Computed values

BEEF-vdW predicts that a (100) slab of ordered Sn0.25Ge0.75 (C2) (10.4 Å thick hydrogen-passivated film) has a calculated band-gap energy of 0.61 eV.
r²SCAN gives a (001) slab of Pt8Ge (I4/mmm) (film 5.9 angstroms in thickness) a calculated band-gap energy of 0.00 eV.
HSE06 predicts that LaZn3Si (Fmm2) has a calculated band-gap energy of 0.00 eV.
PBEsol+DMFT gives a (11-20) slab of CuAlF6 (R-3) (film 9.7 angstroms in thickness) a calculated band-gap energy of 4.07 eV.
HISS+SOC gives cadmium chloride (Fdd2) a calculated band-gap energy of 5.39 eV. In experiments on CdCl2 (R-3m), the band gap is 6.4 eV (single crystal, near-normal-incidence reflectance).
HSE06+D3 predicts that Bi2SSeTe (P21/m) has a calculated band-gap energy of 0.79 eV.
HISS predicts that a sheet of HfTi2Te6 (P-31m) (2-layer) has a calculated band-gap energy of 0.00 eV.
r²SCAN predicts that PdNi3B2 (Fmm2) has a calculated band-gap energy of 0.00 eV.
TM predicts that a (110) film of HgSb2 (thickness of about 10 Å, with substitution of the outermost Sb by Bi) has a calculated band-gap energy of 0.00 eV.
PBEsol+D3 gives a (010) slab of LaPbO2Cl (P21/m) (film 8.2 angstroms in thickness) a calculated band-gap energy of 3.09 eV.
HISS predicts that the (010) surface of InGa2Al2Sb5 (Cm) (8.8 Å film) has a calculated band-gap energy of 1.45 eV.
PBEsol gives a (11-20) slab of NiAgCu2Al6 (P3m1) (film 4.1 angstroms in thickness) a calculated band-gap energy of 0.00 eV.
r²SCAN gives Pt3Cu2In (Cmmm) a calculated band-gap energy of 0.00 eV.
OFR2 predicts that TiAu8 (I4/mmm) has a calculated band-gap energy of 0.00 eV.
HSE06 predicts that the (010) surface of Hf2IrPd (Cmcm) (9.6 Å film) has a calculated band-gap energy of 0.00 eV.
HSE06 predicts that a sheet of ZrSnSe4 (Imm2) (2-layer) has a calculated band-gap energy of 0.72 eV.
r2SCAN+rVV10 gives a (100) slab of InGaPSb (Pmm2) (film 6.3 angstroms in thickness) a calculated band-gap energy of 0.00 eV.
HSE06 predicts that a (001) slab of CrAl (P4/nmm) (film 11.6 angstroms in thickness) has a calculated band-gap energy of 0.00 eV.
PBEsol predicts that a (100) film of HfGeTe (slab thickness of about 10 Å) has a calculated band-gap energy of 0.00 eV.
HISS predicts that a (11-20) slab of InGa3AsSb3 (R3m) (film 4.3 angstroms in thickness) has a calculated band-gap energy of 1.88 eV.
LDA predicts that Mg6S5Te (C222) has a calculated band-gap energy of 2.27 eV.
PBEsol+DMFT predicts that a (100) slab of TaPd8 (I4/mmm) (film 4.1 angstroms in thickness) has a calculated band-gap energy of 0.00 eV.
N12-SX gives a (100) slab of Ba2SbSnP (P21/m) (film 7.4 angstroms in thickness) a calculated band-gap energy of 0.77 eV.
HSE06 predicts that Mg2AuGaSe4 (I-42m) has a calculated band-gap energy of 1.91 eV.